compound	space group	case	theory	remark	result	measured
SnCoNb half-Heusler	-	-	PBEsol	-	volume 17 Å³ per atom	volume = 17.53 Å³/atom (diffraction)
Ba2TeO	P4/mmm	-	r²SCAN	-	density 4.974 g/cm³; mean distance to the nearest neighbour 3.265 Å; mean distance from O to its 6 nearest neighbours 3.268 Å; mean distance from Te to its 6 nearest neighbours 3.268 Å	-
ThCa2S4	Cmmm	-	SevenNet-0 (machine-learned potential)	-	shear modulus (Hill average) 21.87 GPa; Young's modulus (Hill average) 55.22 GPa; highest zone-centre vibration of the computed cell 288.3 cm⁻¹; Poisson's ratio (Hill average) 0.263; longitudinal speed of sound in a polycrystal 4.232 km/s; transverse speed of sound in a polycrystal 2.402 km/s	-
InLaSb2Te6	Imm2	-	PBEsol	-	volume 32 Å³ per atom	-
In3Rh2Ru	P4/mmm	-	HISS	-	volume 16 Å³ per atom	-
inverse perovskite InTi3N	-	-	PET-OMat-S (machine-learned potential)	-	lowest optical phonon at the zone centre (negative if imaginary) 162.3 cm⁻¹	-
InTa4GeN2	P-6m2	-	PET-OMat-S (machine-learned potential)	-	elastic constant C44 104.8 GPa; Poisson's ratio (Hill average) 0.302; longitudinal speed of sound in a polycrystal 4.439 km/s; transverse speed of sound in a polycrystal 2.364 km/s; elastic Debye temperature 318.7 K	-
Hf5Pd	P4/mmm	-	r²SCAN	-	lattice constant a 3.178 Å; lattice constant c 12.41 Å; density 13.24 g/cm³; mean distance to the nearest neighbour 3.005 Å	-
TaAuPtPd	I-4m2	-	PBEsol	-	bulk modulus 249 GPa	-
ZrHfN2O	I4mm	at 6 GPa	PBEsol	without LO-TO splitting	highest zone-center phonon 823 cm⁻¹	-
Ti2AlC	R-3m	-	TM	-	formation energy -0.7 eV per atom	-
NiRuW2	I4/mmm	-	r²SCAN	-	volume 14 Å³ per atom	-
Ca6HfSe5S3	Fmm2	-	PBEsol	-	mean electronic relative permittivity 5.732; long-wavelength refractive index (mean over directions) 2.394	-
AgCu	P-3m1	-	HSE06	-	calculated band gap 0.0 eV	-
Sc2MgSeSTe2	P1	-	LDA	-	calculated band gap 1.4 eV	-
LuNbS4	P2/c	-	PBEsol	doubtful	static dielectric constant 31	-
Na3As-type Na3Sb	-	-	EV93	-	calculated band gap 0.8 eV	band gap = 1.1 eV (hexagonal, n-type photocathode)
BaNiGe	P4/nmm	-	MACE-MPA-0 (machine-learned potential)	-	lowest optical phonon at the zone centre (negative if imaginary) 34.96 cm⁻¹	-
ordered TaZrGe0.5Si0.5	P4mm	-	r²SCAN	-	calculated band gap 0.0 eV	-
ZnSn2BeTe4	C2/m	-	PET-MAD-S 1.6 (machine-learned potential)	-	lowest optical phonon at the zone centre (negative if imaginary) -102.2 cm⁻¹	-
SiSSe	Ima2	+1% biaxial strain in the (010) plane	r2SCAN+rVV10	doubtful: it relaxed to a cell whose proportions differ from the given one's by over 8%	energy relative to the unstrained cell 0.878 meV/atom; mean in-plane stress, positive in tension 0.531 GPa	-
NaGeAs	P63mc	-	WC	-	formation energy -0.3 eV per atom	-
ordered Ta0.5Nb1.5Rh2In	Amm2	-	LDA	doubtful: it includes the strain energy of another functional's geometry	formation energy -0.3 eV per atom	-
Cu2ZnGeTe3S	Cm	+3.6% uniaxial strain along [010], other dimensions held	r²SCAN	without LO-TO splitting	highest zone-center phonon 289 cm⁻¹	-